Within OFR2, Zr2CoGe2 (C2/m) (at 20 GPa) is found to have a calculated electronic band gap of 0.00 eV.
Within DFT (PBEsol), InZnLiSe3 (Cm, No. 8) (remark: without LO-TO splitting) is found to have a highest Γ-point phonon frequency of 378 cm^-1.
Ga3Mn2Zr (P4/mmm, No. 123) was studied in PBEsol+DMFT, where its largest local d moment surviving at long times in the paramagnet equals 2.623 μ_B and its max. d-shell μ_inst equals 3.004 μ_B.
ScSbLa2O6 (R3, No. 146) was studied in HSE06 hybrid DFT, where its calculated minimum direct energy gap equals 3.694 eV.
Cu3AgPd2 (Fddd, No. 70) was studied in MACE-MPA-0 (machine-learned potential) (remark: without LO-TO splitting), where its highest Γ-point phonon frequency equals 208 cm^-1.
Within HSE06 hybrid DFT, ordered Na0.8Li0.2I (R-3m, No. 166) (-2% (11-20) biaxial strain) is found to have an atomic volume of 32.0 Å^3/atom.
Ti3Cr2C2N3 (I4mm) was studied in PBEsol+SOC, where its magnetization M equals 0.33 μB per atom.
Cr2Hf3C2N3 (I4mm, No. 107) was studied in PET-OMat-S (machine-learned potential), where its atomic volume equals 11.1 Å^3/atom.
ordered Zr0.5Ti2.5C2 (P3m1, No. 156) was studied in r2SCAN meta-GGA, where its atomic volume equals 12.9 Å^3/atom.
Within GW (G₀W₀@r2SCAN), TiCdK2O4 (I-4, No. 82) (sheared by +3.38% between the [001] and [110] axes) is found to have a calculated minimum direct energy gap of 5.100 eV.
Within DFT (PBEsol), Pt3Rb2S4 (Fmmm, No. 69) is found to have a softest optical mode frequency at q = 0 (negative if unstable) of 49.37 cm^-1, a mean electronic dielectric constant ε∞ of 6.436 and a static refractive index n(0) averaged over directions of 2.537.
Within GW (G₀W₀@r2SCAN), AlScHgSe2Te2 (C2, No. 5) (lattice fixed to that of HgAlGaSe2Te2) is found to have a calculated electronic band gap of 1.93 eV.
Within DFT (PBEsol), In3AlCd2S8 (R-3m, No. 166) is found to have an atomic volume of 21.9 Å^3/atom.
kesterite SnHgCu2Se4 was studied in PBEsol+D3(BJ), where its formation enthalpy equals -0.13 eV atom⁻¹.
Within DFT (PBEsol), Ni5PtFeMn (Amm2, No. 38) (remark: without LO-TO splitting) is found to have a highest Γ-point phonon frequency of 284 cm^-1.
GaIrTcTa (P4_2/mmc, No. 131) was studied in r2SCAN meta-GGA, where its atomic volume equals 15.0 Å^3/atom.
Ni12CoFe3 (P4/mmm, No. 123) was studied in DFT (PBEsol), where its electronic DOS in a window of about ±0.4 eV centered on the Fermi energy equals 1.016 states/eV per atom, its spin polarization near the Fermi level equals -65.21 %, its VRH shear modulus G equals 112.7 GPa, its VRH-averaged elastic modulus E equals 290.5 GPa, its C11 equals 322.8 GPa and its C12 equals 184.4 GPa.
Within DFT (PBEsol), ZrTaSTe3 (P3m1, No. 156) is found to have a calculated electronic band gap of 0.00 eV.
BaCaO2 (P4/mmm) was studied in MACE-MPA-0 (machine-learned potential), where its atomic volume equals 18.4 Å^3/atom.
Within HSE06+BSE, WTa2HfO10 (P4, No. 75) (P = 10 GPa) is found to have a reflectance at 589 nm of 14.53 % and a 589 nm refractive index of 2.232.
C8H12N4 (P-1, No. 2) (P = 2 GPa) was studied in r2SCAN+D3(BJ), where its a-axis length equals 4.986 Å, its unit-cell edge length b equals 5.815 Å, its c-axis length equals 7.059 Å, its density ρ equals 1.397 g cm⁻³, its avg. NN distance rNN equals 1.140 Å and its minimum distance from C to its nearest neighbors equals 1.084 Å. Experiment gives C8H12N4 (P-1) a = 5.422, b = 6.157, c = 7.628 Å (183 K, X-ray diffraction, on the paper's own axes).
Within r2SCAN meta-GGA, Sr3In2Ge4 (C2/m) is found to have an atomic volume of 26.8 Å^3/atom.
UAuC2 (P4/nmm) was studied in r2SCAN meta-GGA, where its calculated electronic band gap equals 0.00 eV.
ordered Hf0.5Ti0.5S2 (I-4, No. 82) was studied in DFT (PBEsol), where its bulk modulus equals 12 GPa.